S [P-1]; r²SCAN+D3(BJ); volume: 26.1 Å³/atom [measured: S (Fddd): volume 25.76 Å³/atom (298 K, diffraction)]
ordered Mg0.5Cd0.5Zn2Rh4Sn [I4/mmm]; SevenNet-l3i5 (machine-learned potential); volume: 15.2 Å³/atom
Pd3In [Pm-3m], (110) biaxial strain, ε = +2.4%; DFT-PBEsol; density of states within about 0.2 eV of the Fermi level: 0.828 states/eV per atom; mean Fermi velocity: 3.491 10⁵ m/s; energy relative to the unstrained cell: 12.79 meV/atom; mean in-plane stress, positive in tension: 5.629 GPa
SrCaFeGeO6 [P42/mmc]; DFT-PBEsol; volume: 10.8 Å³/atom
ScPt2Ag [P4/mmm]; DFT-PBEsol; lowest optical phonon at the zone centre (negative if imaginary): 117.2 cm⁻¹
In2AlP3 [Cmcm]; DFT-PBEsol; reflectance at 589 nm: 50.30 %; refractive index at 589 nm: 5.126; extinction coefficient at 589 nm: 1.931; refractive index at 193 nm: 1.119; extinction coefficient at 193 nm: 2.478
36H-SiC [P3m1], +4.5% uniaxial strain along [0001], other dimensions held; GFN1-xTB (tight binding); electron effective mass: 0.77 m_e [measured: unstrained SiC (alpha, wurtzite, P63mc): electron mass 0.6 m_e (300 K)]
Pb2SnTi3O9 [P4/mmm]; DFT-r2SCAN; hole mass (harmonic mean over directions): 0.473 m_e
U2PtC2 [I4/mmm]; PBEsol+SOC; magnetic moment: 0.35 μB/atom
HfV3 [P4/nmm]; DFT (LDA); volume: 14.6 Å³/atom
Sr2RhZn [P2_1/m]; SevenNet-l3i5 (machine-learned potential); bulk modulus: 27 GPa
ordered TiGa0.75Al0.25 [Pmm2]; PET-OMat-S (machine-learned potential); volume: 16.3 Å³/atom
Ru4Pd4Ni [I4/mmm], uniaxially strained by +2% along [001]; DFT-r2SCAN; lattice constant a: 8.098 Å; lattice constant c: 3.848 Å; density: 11.70 g/cm³; mean distance to the nearest neighbour: 2.611 Å; shortest distance from Ni to its first shell of neighbours: 2.700 Å; longest distance from Ni to its first shell of neighbours: 2.789 Å
HfTiNbSn [P4mm]; N12; volume: 19.0 Å³/atom
ordered Hf1.5Zr0.5CS [P-6m2], P-6m2-type order, 15% pairs of dissimilar atoms; r²SCAN-L; density of states within about 0.4 eV of the Fermi level: 0.214 states/eV per atom
Tb3ZrP4 [Cmmm]; PET-OMat-S (machine-learned potential); shear modulus (Hill average): 63.70 GPa; Young's modulus (Hill average): 156.9 GPa; Poisson's ratio (Hill average): 0.232; longitudinal speed of sound in a polycrystal: 5.250 km/s; transverse speed of sound in a polycrystal: 3.101 km/s; elastic Debye temperature: 366.8 K
LaY2Ni4Zn2 [C2/m]; MS1 (remark: doubtful: it includes the strain energy of another functional's geometry); formation energy: -0.40 eV/atom
ordered Na0.5Li0.5CaCl3 [R3]; HSE06+BSE; binding energy of the lowest direct exciton: 0.984 eV; energy of the lowest bright exciton: 6.102 eV; refractive index at 589 nm with excitons: 1.795
Ca3Mg2Cu2As4 [P-3m1]; DFT (LDA); onset of strong absorption (10 per μm): 1.808 eV; reflectance at 589 nm: 48.19 %; refractive index at 589 nm: 4.984; extinction coefficient at 589 nm: 1.635; refractive index at 193 nm: 1.112; extinction coefficient at 193 nm: 2.155
SrMnO3 [R-3c], FM state; r²SCAN+SOC; largest spin moment on one atom: 2.726 μB; largest orbital moment on one atom, in size: 0.019 μB [measured: SrMnO3 (cubic perovskite, Pm-3m): ordered moment 2.6 μB (for Mn)]
SrPtH4 [Immm]; DFT-HSE06; theoretical smallest direct gap: 2.945 eV; hole mass (harmonic mean over directions): 0.576 m_e
monoclinic Cu2GeS3, (100) biaxial strain, ε = -1%; DFT-HSE06; volume: 18.3 Å³/atom
In5GaP3Sb3 [Pmm2], constrained to the In5GaAs3Sb3 lattice; DFT-PBEsol; theoretical band gap: 0.00 eV
C4H8N10O8 [P-1], -0.8% biaxial strain in the (010) plane; HSE06+D3(BJ) (remark: doubtful); electron effective mass: 4.05 m_e
C8H6I2N2 [Pca2_1]; rVV10 (remark: doubtful); electron effective mass: 1.87 m_e
Zr2Al3 [Fdd2], -3% biaxial strain parallel to (001), zero out-of-plane strain; MS-B86bl; density of states within about 0.2 eV of the Fermi level: 0.508 states/eV per atom; energy relative to the unstrained cell: 30.68 meV/atom; mean in-plane stress, positive in tension: -9.353 GPa
ordered TiFeIrAl0.5Ga0.5 [P-4m2]; MACE-MPA-0 (machine-learned potential); formation energy: -0.66 eV/atom
MnCoHfSi2 [I-4m2]; DFT-PBEsol; elastic constant C33: 294.4 GPa; elastic constant C44: 98.98 GPa; Poisson's ratio (Hill average): 0.312; longitudinal speed of sound in a polycrystal: 6.012 km/s; transverse speed of sound in a polycrystal: 3.141 km/s; elastic Debye temperature: 440.7 K
U3Si2B2 [I4/mmm]; MACE-MPA-0 (machine-learned potential); bulk modulus: 85 GPa
Ag2HgSnSe4 [Pmn21], +2% uniaxial strain along [001], other dimensions held; DFT-PBEsol; energy relative to the unstrained cell: 2.834 meV/atom; uniaxial stress, positive in tension: 1.683 GPa
RuAgF6 [R-3], uniaxially strained by +1.2% along [0001]; DFT-HSE06; volume: 17.1 Å³/atom
Ti3Te [Pm-3n], uniaxially strained by -1% along [001]; DFT-PBEsol; density of states within about 0.2 eV of the Fermi level: 1.476 states/eV per atom; energy relative to the unstrained cell: 1.019 meV/atom; uniaxial stress, positive in tension: -1.804 GPa